Task: estimate the r2SCAN+rVV10 result for PdS2Br6 [P-1] (at 4 GPa).
Answer: unit-cell edge length a 3.819 Å, lattice constant b 7.271 Å, c-axis lattice parameter 8.356 Å, calculated density 4.951 g/cm3, average nearest-neighbor distance 2.266 Å and shortest center-to-vertex distance in the S coordination polyhedron 2.184 Å

Q: What does HSE06 give for Li2PbS2Se2Sn [P2, no. 3] (under biaxial strain of -1.5% in the (001) plane)?
A: The unit-cell edge length a is 6.710 Å, the lattice constant b is 6.768 Å, the c-axis lattice parameter is 8.373 Å, the calculated density is 4.907 g/cm3, the average nearest-neighbor distance is 2.519 Å and the shortest center-to-vertex distance in the S coordination polyhedron is 2.391 Å.

Task: estimate the r2SCAN result for α-AgS2Sb [C2/c, no. 15].
Answer: unit-cell edge length a 12.78 Å, lattice constant b 4.619 Å, c-axis lattice parameter 13.26 Å, calculated density 5.045 g/cm3, average nearest-neighbor distance 2.455 Å and lattice angle β of the conventional cell 98.68 °
In the lab, it shows a = 12.859, c = 13.227 Å (295 K, powder XRD, on the paper's own axes) and a density of 5.25 g/cm³ (miargyrite).

Task: estimate the r2SCAN result for F6RbRu [R-3m, no. 166].
Answer: unit-cell edge length a 7.680 Å, c-axis lattice parameter 7.531 Å, calculated density 3.891 g/cm3 and average nearest-neighbor distance 2.005 Å

Q: What does HSE06 give for C40 CrSi2 [P6222] (-0.75% biaxial strain in the (0001) plane)?
A: The unit-cell edge length a is 4.314 Å, the c-axis lattice parameter is 6.301 Å, the calculated density is 5.305 g/cm3, the average nearest-neighbor distance is 2.441 Å, the shortest center-to-vertex distance in the Cr coordination polyhedron is 2.443 Å and the distance from Cr to its farthest first-shell neighbor is 2.495 Å.
When unstrained CrSi2 (C40, P6222) is measured, a = 4.42, c = 6.35 Å. When unstrained CrSi2 (P6222) is measured, the density is 4.98 g/cm³ (300 K).

Q: What does HSE06 give for K4Cu2AsSb [Amm2] (-1% uniaxial strain along [100])?
A: The unit-cell edge length a is 6.112 Å, the lattice constant b is 10.36 Å, the c-axis lattice parameter is 7.784 Å, the calculated density is 3.236 g/cm3, the average nearest-neighbor distance is 2.906 Å and the shortest center-to-vertex distance in the Sb coordination polyhedron is 2.529 Å.

Task: estimate the r2SCAN result for CCoN2 [P63/mmc, no. 194].
Answer: unit-cell edge length a 2.989 Å, c-axis lattice parameter 9.144 Å, calculated density 4.646 g/cm3 and average nearest-neighbor distance 1.430 Å

Q: What does r2SCAN give for CuPt [C2, no. 5]?
A: The unit-cell edge length a is 9.338 Å, the lattice constant b is 5.384 Å, the c-axis lattice parameter is 4.602 Å, the calculated density is 15.76 g/cm3, the average nearest-neighbor distance is 2.632 Å and the lattice angle β of the conventional cell is 109.6 °.
When CuPt (rhombohedral mineral, R-3m) is measured, the density is 15.63 g/cm³ (calculated from X-ray cell).

Task: estimate the r2SCAN result for Cs3RbSn4Bi4 [Cm] (-1.5% uniaxial strain along [001]).
Answer: unit-cell edge length a 29.48 Å, lattice constant b 4.642 Å, c-axis lattice parameter 7.842 Å, calculated density 5.761 g/cm3, average nearest-neighbor distance 3.281 Å and shortest center-to-vertex distance in the Rb coordination polyhedron 3.809 Å

Q: What does r2SCAN+rVV10 give for O6PdPtSe2 [P-1, no. 2] (-3% [001] uniaxial strain)?
A: The unit-cell edge length a is 3.939 Å, the lattice constant b is 5.968 Å, the c-axis lattice parameter is 6.432 Å, the calculated density is 6.127 g/cm3, the average nearest-neighbor distance is 1.788 Å and the shortest center-to-vertex distance in the Pd coordination polyhedron is 2.020 Å.

Task: estimate the HSE06 result for Al6AsN5 [R3, no. 146] (under biaxial strain of -0.5% in the (0001) plane).
Answer: unit-cell edge length a 5.601 Å, c-axis lattice parameter 15.70 Å, calculated density 3.583 g/cm3, average nearest-neighbor distance 1.940 Å, shortest center-to-vertex distance in the As coordination polyhedron 2.279 Å and distance from As to its farthest first-shell neighbor 2.284 Å

Q: What does HSE06 give for HgO4W [I41/a, no. 88]?
A: The unit-cell edge length a is 5.307 Å, the c-axis lattice parameter is 11.28 Å, the calculated density is 9.372 g/cm3, the average nearest-neighbor distance is 1.898 Å and the minimum W–neighbor distance d_min is 1.791 Å.
When HgO4W (monoclinic, C2/c) is measured, the density is 9.212 g/cm³.